When Ni2VGa in Fm-3m is calculated with AM05, the volume is 11.7 Å³/atom. As measured, it has a volume of 12.23 Å³/atom (diffraction).

We ran SCAN on hexagonal MgB$_2$ and found that its volume is 9.4 Å³/atom. In experiments on MgB2 (P6/mmm), the volume is 9.68 Å³/atom (diffraction).

When NiPS3 in C2/m is calculated with r2SCAN+rVV10, the volume is 18.5 Å³/atom.

When 312 MAX phase Ti$_3$GeC$_2$ is calculated with revPBE, the volume is 12.6 Å³/atom.